{"formula": "TiAgAl", "sg": "I4mm", "xc": "EAM (force field)", "remark": "doubtful: it relaxed to a cell whose proportions differ from the given one's by over 8%", "second-order elastic constant C44 [GPa]": 29.51, "isotropic Poisson ratio (VRH)": 0.376, "speed of sound (longitudinal, polycrystalline) [km/s]": 4.460, "v_t (polycrystal) [km/s]": 1.991, "θ_D from the mean sound velocity [K]": 257.8}
{"formula": "LiAsCl6", "sg": "R-3", "xc": "PET-MAD-S 1.6+D3(BJ) (machine-learned potential)", "K_0 [GPa]": 22}
{"formula": "dhcp lanthanum", "xc": "DFT-PBEsol", "remark": "doubtful", "mean Fermi speed [10⁵ m/s]": 2.477}
{"formula": "IrAgCu2", "sg": "I-4m2", "xc": "DFT-PBE", "volume per atom [Å³ per atom]": 14}
{"formula": "ordered Si0.875Ge0.125", "sg": "P-43m", "xc": "PET-OMAD-S (machine-learned potential)", "G_H [GPa]": 49.40, "VRH-averaged elastic modulus E [GPa]": 124.1, "maximum zone-centre vibrational frequency of the computational cell [1/cm]": 494.2, "ΔE_mix vs. Fd-3m Ge and Fd-3m Si [meV atom⁻¹]": 4.166, "isotropic Poisson ratio (VRH)": 0.256, "H_V (empirical estimate) [GPa]": 7.460}
{"formula": "ordered Ge0.5Si0.5C", "sg": "R3m", "xc": "SCAN", "directionally averaged hole effective mass (harmonic mean) [m_0]": 0.376}
{"formula": "GaBP2", "sg": "R3m", "xc": "PBE+D3(BJ)", "remark": "without LO-TO splitting", "highest Γ-point phonon frequency [1/cm]": 728}
{"formula": "Nb2C", "sg": "P-3m1", "xc": "PET-OMat-S (machine-learned potential)", "volume per atom [Å³ per atom]": 14}
{"formula": "zinc blende gallium phosphide", "case": "4 GPa", "experiment": "GaP (F-43m): electron mass = 0.25 m_e (n-type, cyclotron mass, B along [100], pulsed-field cyclotron resonance)", "xc": "MS2", "electron band mass [m_0]": 0.32}
{"formula": "ordered W0.625Mo0.375", "sg": "R32", "xc": "DFT-r2SCAN", "second-order elastic constant C33 [GPa]": 416.1, "second-order elastic constant C44 [GPa]": 167.7, "isotropic Poisson ratio (VRH)": 0.314, "speed of sound (longitudinal, polycrystalline) [km/s]": 5.457, "v_t (polycrystal) [km/s]": 2.842, "θ_D from the mean sound velocity [K]": 375.4}
{"formula": "BeZnSeTe", "sg": "P3m1", "case": "biaxially strained by -1.5% in the (0001) plane", "xc": "PET-MAD-S 1.6 (machine-learned potential)", "average lattice thermal conductivity at 300 K [W/mK]": 21.73, "lattice thermal conductivity perpendicular to the c axis at 300 K [W/mK]": 23.43, "lattice thermal conductivity κ_L along c at 300 K [W/mK]": 18.33, "κ_l,avg (300 K, no isotope scattering) [W/mK]": 23.87}
{"formula": "rock salt strontium selenide", "case": "shear strain of +6.75% between the [001] and [110] directions", "xc": "DFT-PBEsol", "speed of sound (longitudinal, polycrystalline) [km/s]": 4.250, "v_t (polycrystal) [km/s]": 2.495, "θ_D from the mean sound velocity [K]": 265.9}
{"formula": "NiCoSi2", "sg": "P4/mmm", "xc": "DFT (LDA)", "formation enthalpy [eV per atom]": -0.5}
{"formula": "ordered NiGe0.5Si0.5", "sg": "Pmm2", "xc": "DFT-PBEsol", "remark": "without LO-TO splitting", "highest Γ-point phonon frequency [1/cm]": 367}
{"formula": "ScYN2", "sg": "R3m", "xc": "DFT-PBEsol", "density [g cm⁻³]": 4.197, "mean nearest-neighbour distance [angstrom]": 2.131, "lattice parameter a [angstrom]": 3.563, "c lattice constant [angstrom]": 17.47, "average distance from the Y site to its 4 nearest neighbors [angstrom]": 2.230}
{"formula": "cubic Laves phase ZrZn2", "case": "-3% uniaxial deformation along [001], cell otherwise fixed", "xc": "DFT-PBEsol", "ρ(300 K) [micro-ohm cm]": 64}
{"formula": "ScGaAlN3", "sg": "P3m1", "xc": "DFT (LDA)", "volume per atom [Å³ per atom]": 9}
{"formula": "α-titanium", "sg": "P63/mmc", "experiment": "shear modulus = 43.8 GPa (293 K), Young's modulus = 116 GPa (hcp, 293 K), C11 = 162 GPa (hexagonal, single crystal, 298 K), C12 = 90 GPa (α (hcp), single crystal, 298 K)", "xc": "DFT-PBEsol", "electronic DOS in a window of about ±0.2 eV centered on the Fermi energy [states/eV per atom]": 1.053, "mean Fermi speed [10⁵ m/s]": 2.551, "G_H [GPa]": 45.07, "VRH-averaged elastic modulus E [GPa]": 120.2, "second-order elastic constant C11 [GPa]": 180.8, "second-order elastic constant C12 [GPa]": 92.80}
{"formula": "ordered Ga0.5Al0.5N", "sg": "R-3m", "xc": "HSE06@PBE", "computed minimum direct energy gap [eV]": 4.182}
{"formula": "Ir2CuAl", "sg": "P3m1", "xc": "DFT-PBEsol", "second-order elastic constant C13 [GPa]": 134.0, "second-order elastic constant C33 [GPa]": 441.3, "second-order elastic constant C44 [GPa]": 91.62, "direction-averaged Drude plasma frequency [eV]": 4.851, "Drude ħω_p (ab-plane component) [eV]": 5.320, "c-axis Drude plasma frequency [eV]": 3.741}
{"formula": "KTaO3", "sg": "Pm-3m", "case": "+2% biaxial strain in the (001) plane, other dimensions held", "experiment": "unstrained KTaO3 (Pm-3m): band gap = 3.6 eV (powder, diffuse reflectance absorption spectroscopy)", "xc": "GW (G0W0 from PBE)", "computed energy band gap [eV]": 3.2}
{"formula": "NaHF2", "sg": "I4/mcm", "experiment": "NaHF2 (R-3m): volume = 11.98 Å³/atom (diffraction)", "xc": "DFT-PBEsol", "volume per atom [Å³ per atom]": 10}
{"formula": "hexagonal-diamond germanium", "sg": "P63/mmc", "experiment": "Ge (Fd-3m): volume = 22.63 Å³/atom (298 K, diffraction)", "xc": "DFT-PBEsol", "volume per atom [Å³ per atom]": 23}
{"formula": "LaPd", "sg": "Cmcm", "xc": "DFT-PBEsol", "K_0 [GPa]": 75}